First-principles data

HfGeO4 (space group Cmmm) | r²SCAN | computed direct band gap: 2.215 eV
In2Ag3Ge2 (space group C2/m) | LDA (remark: doubtful: it relaxed to a cell whose proportions differ from the given one's by over 8%) | atomic volume: 18.8 Å³/atom
In2SeS (space group R3m), -0.75% biaxial strain in the (0001) plane | HSE06@PBE | computed E_gap: 1.13 eV
AuAg3 (space group Cmmm) | GGA-PBE | near-Fermi-level density of states (DOS, window half-width ≈ 0.2 eV): 0.274 states/eV per atom | average v_F: 12.13 10⁵ m/s
SiGe (space group Cc), -2% biaxial strain in the (010) plane | Tersoff (force field) | E_strain: 10.54 meV atom⁻¹ | average in-plane stress (tensile positive): -4.063 GPa
RuNiSi4 (space group P4/mmm) | PET-OMat-S (machine-learned potential) | arithmetic mean of the Voigt and Reuss shear moduli: 45.24 GPa | modulus of elasticity (Hill average): 123.5 GPa | C11: 218.4 GPa | C12: 100.9 GPa | C13: 131.8 GPa | C33: 207.3 GPa
BaCaTi2O6 (space group P4mm) | LDA | computed direct band gap: 1.987 eV
monoclinic CuF2, -1.5% uniaxial strain along [001] | MACE-MPA-0 (machine-learned potential) (remark: not the ground state) | E_strain: 0.650 meV atom⁻¹ | uniaxial stress (tension positive): -1.140 GPa
GeSi5N8 (space group I-4), at 8 GPa | GFN1-xTB (tight binding) | atomic volume: 10.3 Å³/atom
ZnSO4 (space group Pnma) | HSE06@PBE | computed E_gap: 5.83 eV
L12 LaSn3 (space group Pm-3m) | GGA-PBE | near-Fermi-level density of states (DOS, window half-width ≈ 0.4 eV): 0.503 states/eV per atom
Cd3SeTe2 (space group C222) | r²SCAN | maximum distance from Se to its first-shell neighbors: 2.725 Å
zinc-blende SiC | GGA-PBE | arithmetic mean of the Voigt and Reuss shear moduli: 184.7 GPa | modulus of elasticity (Hill average): 429.7 GPa | C11: 382.1 GPa | C12: 127.9 GPa | C44: 237.3 GPa; vs measured: shear modulus 192 GPa (zinc blende (3C, beta), quoted earlier experiment), Young's modulus 414 GPa (polycrystal, chemically vapor deposited, fully dense), C11 390 GPa (cubic), C12 142 GPa (cubic), C44 236 GPa
WMo3S4Se4 (space group P3m1), +5.4% shear strain between [11-20] and [1-100] | PBE+D3(BJ) | E_strain: 13.97 meV atom⁻¹ | shear stress σ_s: 4.467 GPa
LuNbO4 (space group P-4m2) | GGA-PBE (remark: without LO-TO splitting) | ω_max(Γ): 623 cm-1
In2TeS (space group P2/m) | GGA-PBE | energy difference ΔE with respect to the Pmn21 ordered configuration: 9.146 meV atom⁻¹